First-principles data

Crystal; Symmetry; Case; experiment; Functional; Remark; Result
CdFeF4; P4/mmm; -; -; DFT (LDA); -; largest atomic spin magnetic moment 3.461 μ_B
L11 NiCu; R-3m; external pressure of 3 GPa; -; DFT (PBEsol); -; cell volume per atom 10.6 Å³/atom
ordered Sn0.25Si0.75; P-4m2; [110] axis strained uniaxially by +2.25%; -; revPBE; without LO-TO splitting; maximum zone-center phonon frequency (no LO-TO splitting) 429 cm⁻¹
BAl3P2As2; P3m1; -; -; DFT (PBEsol); -; cell volume per atom 19.4 Å³/atom
PdNi3Si4; Pm; uniaxial ε_[001] = +2.4%, ε⊥ = 0; -; DFT (r2SCAN); -; "density of states within about 0.2 eV of the Fermi energy 0.282 states/eV per atom; strain energy per atom 5.734 meV/atom; uniaxial tensile stress (negative in compression) 5.861 GPa"
inverse Heusler Mn2CoSi; -; -; -; MACE-MPA-0 (machine-learned potential); -; formation energy per atom -0.40 eV atom⁻¹
monoclinic hafnium dioxide; -; -; -; PW91; doubtful: it includes the strain energy of another functional's geometry; E − E_fluorite -79.77 meV/atom
ordered Mg0.5Zn0.5O; R-3m; [11-20] axis strained uniaxially by +3%; -; DFT (r2SCAN); -; cell volume per atom 9.7 Å³/atom
PbTiCl3I3; -; sheet, +1.6% biaxial strain in its plane; -; WC; -; theoretical energy gap 1.43 eV
MgTaO3; Pm-3m; -; -; DFT (PBEsol); -; density of states within about 0.2 eV of the Fermi energy 0.293 states/eV per atom
Ag3Cu3Sn2; Pmm2; (100) in-plane biaxial strain of +1.5%, no out-of-plane cell relaxation; -; DFT (PBEsol); doubtful; strain energy per atom 5.570 meV/atom
TaTi3Se8; P-3m1; +2.4% equibiaxial strain in (0001); -; DFT (PBE); -; density of states within about 0.4 eV of the Fermi energy 0.389 states/eV per atom
Pb6SnTe7; R-3; -; -; DFT (PBE); -; "G_Hill 25.22 GPa; aggregate Young's modulus Y (VRH) 62.17 GPa; single-crystal elastic constant C11 70.81 GPa; single-crystal elastic constant C12 16.74 GPa; single-crystal elastic constant C13 28.63 GPa"
Ge5Si; P3m1; -1% equibiaxial strain in (0001); -; mBJ; -; theoretical energy gap 0.95 eV
CoIr2RuSi4; Pm; at 6 GPa; -; SevenNet-l3i5 (machine-learned potential); -; cell volume per atom 13.1 Å³/atom
La2YAlO6; P4/mmm; -; -; DFT (PBEsol); -; cell volume per atom 13.2 Å³/atom
ordered ZnS0.625Se0.375; P3m1; -; -; DFT (PBEsol); -; "lowest zone-center optical phonon frequency (negative if imaginary) 28.43 cm⁻¹; average ε∞ 6.552; polarization-averaged long-wavelength refractive index 2.560"
HfZr4CN4; Imm2; +2.25% shear strain between [100] and [001]; -; DFT (PBEsol); -; theoretical energy gap 0.00 eV
Rh2Au2CTe; P4mm; -; -; vdW-DF-cx; doubtful; density of states within about 0.2 eV of the Fermi energy 0.403 states/eV per atom
Hf3Ni2Si3; Cmcm; -1% biaxial strain in the (001) plane; "Hf3Ni2Si3 (Cmcm): a = 3.831, b = 9.862, c = 13.003 Å (diffraction, on the paper's own axes); unstrained Hf3Ni2Si3 (orthorhombic, Cmcm): density = 9.97 g/cm³ (X-ray density, X-ray diffraction)"; DFT (PBEsol); -; "lattice parameter a 3.773 Å; unit-cell parameter b 9.638 Å; lattice parameter c 12.90 Å; ρ 10.44 g cm⁻³; mean NN distance 2.423 Å; shortest Ni–X distance (X in the first shell) 2.241 Å"
silver metasilicate; P21/m; in the Ag2CO3 lattice; -; DFT (PBEsol); -; lowest zone-center optical phonon frequency (negative if imaginary) 36.65 cm⁻¹
LaYSc2O6; Cm; uniaxial ε_[100] = +2.25%, ε⊥ = 0; -; DFT (PBEsol); -; "directionally averaged hole effective mass (harmonic mean) 2.243 m0; strain energy per atom 3.529 meV/atom; uniaxial tensile stress (negative in compression) 4.108 GPa"
NbCo2Pt; P4/mmm; [110] axis strained uniaxially by -2%; -; DFT (PBEsol); -; theoretical energy gap 0.00 eV
Ti2CrN3; P-3m1; -; -; DFT (PBEsol); -; "density of states within about 0.2 eV of the Fermi energy 0.500 states/eV per atom; electron spin polarization in an energy window around EF 16.11 %; largest atomic spin magnetic moment 2.120 μ_B"
GeSSe; P3m1; -; -; PET-OMAD-S+D3(BJ) (machine-learned potential); without LO-TO splitting; maximum zone-center phonon frequency (no LO-TO splitting) 356 cm⁻¹
Zr2CO; R-3m; -; -; DFT (LDA); -; formation energy per atom -2.07 eV atom⁻¹
ordered Hf0.25Zr0.75N; Pm-3m; -; -; MACE-MPA-0 (machine-learned potential); -; formation energy per atom -1.76 eV atom⁻¹
Ba2TiSnO6; P4/mmm; +3% equibiaxial strain in (110); -; rigid-ion Morse (force field); -; "strain energy per atom 16.92 meV/atom; direction-averaged in-plane stress σip (positive for tension) 6.407 GPa"
tellurium-I; -; -; bulk modulus = 23 GPa (298 K, isothermal); DFT (PBEsol); -; bulk modulus B 36 GPa
1T-platinum ditelluride; -; -; formation enthalpy = -14 kcal/mol (298 K); rev-vdW-DF2; -; formation energy per atom -0.38 eV atom⁻¹
Heusler CuRh2Sn; Fm-3m; -; -; WC; -; theoretical energy gap 0.00 eV
ordered Hf0.25Zr0.25Ti0.5O2; P-4m2; -2.4% equibiaxial strain in (110); -; DFT (r2SCAN); -; cell volume per atom 12.5 Å³/atom